DFT results

Compound  Space group  System  Theory  Remark  Result  measured
Sn4Ge3  C2/m  at p = 4 GPa  DFT-PBE  -  volume per atom 23.8 Å³/atom  -
YScGa2O6  P21/c  ε_biax = -3% in the (001) plane, all other strains zero  DFT-PBEsol  -  avg. NN distance r_NN 1.878 angstrom; shortest O–X distance (X in the first shell) 1.811 angstrom; maximum first-shell bond length around oxygen 2.193 angstrom  -
ScGaAlN3  I4mm  uniaxial strain ε = -3% along [110]  DFT-PBE  -  hole effective mass (harmonic mean over directions) 0.322 mₑ; total energy per atom referenced to zero strain 8.188 meV/atom; uniaxial stress (tension positive) -8.976 GPa  -
HfWCSi  R3m  -  DFT-PBEsol  -  theoretical density 11.94 g cm⁻³; avg. NN distance r_NN 2.278 angstrom; a-axis length 3.191 angstrom; length of lattice vector c 19.03 angstrom; mean bond length between the W site and its 3 nearest neighbours 2.134 angstrom  -
CdSiO3  Cm  -  DFT-PBEsol  -  theoretical density 5.673 g cm⁻³; avg. NN distance r_NN 1.799 angstrom; a-axis length 15.07 angstrom; unit-cell parameter b 2.870 angstrom; length of lattice vector c 5.123 angstrom; angle β between the conventional lattice vectors a and c 94.89 °  CdSiO3 (P21/c): density 5100 kg/m³
TiNbO4  Cmmm  -  RPBE  -  theoretical VBM–CBM gap 0.00 eV  -
TiO2-II  Pbcn  -  DFT-PBEsol  -  a-axis length 4.541 angstrom; unit-cell parameter b 5.498 angstrom; length of lattice vector c 4.886 angstrom; theoretical density 4.349 g cm⁻³; avg. NN distance r_NN 1.871 angstrom; shortest Ti–X distance (X in the first shell) 1.871 angstrom  a = 4.531, b = 5.501, c = 4.906 Å (powder, on the paper's own axes), density 4.37 g/cm³ (srilankite)
MnO2  P42nm  -  mBJ  -  largest atomic spin magnetic moment 2.519 μ_B  MnO2 (rutile, P42/mnm): ordered moment 2.34 μB (for Mn, neutron scattering)
Rb2PbO2  P212121  -  DFT-PBEsol  -  bulk elastic modulus 19 GPa  -
MnFeCoNi  Pmm2  uniaxial strain ε = +0.8% along [100]  MACE-MPA-0 (machine-learned potential)  -  total energy per atom referenced to zero strain 0.251 meV/atom; uniaxial stress (tension positive) 0.843 GPa  -
Zn3V2O8  Cmce  +2.4% biaxial strain in the (100) plane  DFT-r2SCAN  -  theoretical E_g^dir 3.123 eV  unstrained Zn3V2O8 (Cmce): band gap 2.96 eV (powder, UV-vis absorption edge with integrating sphere)
TaCu  Pm-3m  relaxed from P4/mmm  ADP (force field)  -  bulk elastic modulus 369 GPa  -
β-CuBr  -  -  DFT-r2SCAN  -  theoretical E_g^dir 0.973 eV  CuBr (γ, cubic, F-43m): band gap 3.08 eV (direct, at low temperature)
CaHgSnSe3  P-6  constrained to the CaHgGeSe3 lattice  DFT-PBE  -  avg. NN distance r_NN 2.739 angstrom; mean bond length between the Sn site and its 3 nearest neighbours 2.490 angstrom  -
InAgO  C2/m  -  DFT-r2SCAN  -  volume per atom 19.6 Å³/atom  -
S  P3121  -  GW (G₀W₀@PBE)  -  theoretical VBM–CBM gap 4.32 eV  S (Fddd): band gap 2.6 eV (300 K)
Pd2ScHg  Fm-3m  -  DFT (LDA)  -  formation energy -0.71 eV per atom  -
LaRh3Si2  P6/mmm  -  vdW-DF  -  theoretical VBM–CBM gap 0.00 eV  LaRh3Si2 (Imma): band gap 0 eV (a metal, no gap)
D022 VNi3  -  at p = 3 GPa  DFT-PBEsol  -  volume per atom 10.6 Å³/atom  VNi3 (I4/mmm) at ambient pressure: volume 11.14 Å³/atom (diffraction)
PbHfO3  P4mm  -  DFT-PBE  doubtful: it includes the strain energy of another functional's geometry  ΔE relative to Pm-3m -27.51 meV/atom  -
LuGaO3  Cm  -  DFT-PBEsol  -  mean bond length between the Lu site and its 4 nearest neighbours 2.132 angstrom  -
alpha-Sc  -  -  DFT-PBEsol  -  volume per atom 23.6 Å³/atom  volume 25.00 Å³/atom (diffraction)
Co4GeSi3  R3  +1.5% uniaxial deformation along [0001], cell otherwise fixed  DFT-HSE06  -  theoretical VBM–CBM gap 0.00 eV  -
forsterite (Mg2SiO4)  Pnma  +0.75% uniaxial strain along [100]  HSE06@PBE  -  theoretical E_g^dir 6.712 eV  unstrained Mg2SiO4 (forsterite, Pnma): band gap 7.8 eV
SnC7  P-43m  -  DFT-PBE  -  electron effective mass 0.48 mₑ  -
AgZnBiS4  I-4  at p = 0.5 GPa  DFT-r2SCAN  -  volume per atom 24.6 Å³/atom  -
Ba2SrTi3O9  Pmm2  uniaxial strain ε = +1% along [100]  SevenNet-l3i5+D3(BJ) (machine-learned potential)  -  total energy per atom referenced to zero strain 0.823 meV/atom; uniaxial stress (tension positive) 2.070 GPa  -
Na2La2Ti3O10  I4/mmm  at p = 2 GPa  DFT-PBEsol  -  volume per atom 12.1 Å³/atom  Na2La2Ti3O10 (I4/mmm) at ambient pressure: volume 12.36 Å³/atom (diffraction)
Al3As2Sb  Cm  constrained to the Ga3As2Sb lattice  DFT-PBEsol  doubtful  hole effective mass (harmonic mean over directions) 0.382 mₑ  -
GaAlN2  Pmn21  +1.6% biaxial strain in the (001) plane  DFT-PBE  -  electron effective mass 0.23 mₑ  -
Cu2RhPt  P3m1  -  optB88-vdW  -  electronic density of states near the Fermi level (within about 0.2 eV) 0.997 states/eV per atom; spin polarization near the Fermi level -9.46 %; largest atomic spin magnetic moment 0.323 μ_B  -
Al4P2AsSb  Pmm2  uniaxial strain ε = +0.5% along [100]  PBE0@PBE  -  theoretical VBM–CBM gap 1.87 eV  -